Simulation summary

## Ge2STe [Cm], (010) surface, 6.0 Å film
DFT-r2SCAN results
remark: doubtful: it includes the strain energy of another functional's geometry
surface energy: 0.32 J/m²

## rutile IrO2(001) surface, film thickness 4.7 Å
DFT-PBEsol results
surface energy: 2.92 J/m²

## ScGe2InTe5 [P3m1, No. 156]
r2SCAN+rVV10 results
volume: 28.8 Å³ per atom

## WSSe [R3m, No. 160], two-dimensional structure, 2-layer slab
PBE+D3(BJ) results
remark: doubtful
ionization potential: 5.63 eV

## In3Ga2AlP6 [Cm], Pb substituting for Ga (site 2 of 2), 1 in 6
MACE-MPA-0+D3(BJ) (machine-learned potential) results
substitution energy: 1.61 eV

## SiC2 [P-3m1]
DFT-PBEsol results
volume: 9.1 Å³ per atom

## Ti3O5 [Cmcm], (001) surface, 5.0 Å film
DFT-r2SCAN results
net magnetic moment: 0.00 μB per atom

## bcc Ta
DFT-r2SCAN results
bulk modulus: 202 GPa
expt.: bulk modulus = 200 GPa

## GaNbS2Se2 [Pm, No. 6]
r2SCAN+rVV10 results
remark: doubtful: it includes the strain energy of another functional's geometry
formation energy: -0.77 eV per atom

## 4H-SnS2, two-dimensional structure, 1-layer-thick film
DFT-HSE06 results
calculated band gap: 2.40 eV
expt.: bulk SnS2 (4-layer polytype, P63mc): band gap = 2.22 eV (optical absorption)

## MgZn4Te5 (magnesium zinc telluride) [R3m, No. 160]
PET-OMat-S (machine-learned potential) results
lowest optical phonon at the zone centre (negative if imaginary): 24.54 cm⁻¹

## In(0001) surface [P63/mmc, No. 194], film thickness 13.6 Å
rSCAN results
remark: doubtful: it includes the strain energy of another functional's geometry
surface energy: 0.36 J/m²
expt.: In (phase not stated): mean surface energy = 0.674 J/m² (high temperature, printed temperature unit doubtful)

## Fe2NiC (iron nickel carbide) [Cc, No. 9]
DFT-r2SCAN results
density of states within about 0.4 eV of the Fermi level: 0.646 states/eV per atom
spin polarisation near the Fermi level: -53.33 %
largest spin moment on one atom: 2.158 μB

## NiAsSe [P213, No. 198], Te_Se defect, 1 in every 8 substituted
DFT-r2SCAN results
density of states within about 0.4 eV of the Fermi level: 0.482 states/eV per atom

## orthorhombic PtSi(001) surface [Pnma, No. 62], film thickness 14.8 Å
DFT-PBE results
remark: doubtful: it includes the strain energy of another functional's geometry
surface energy: 1.43 J/m²

## NaI [Fm-3m], (110) surface, 11.3 Å film
DFT-r2SCAN results
surface energy: 0.25 J/m²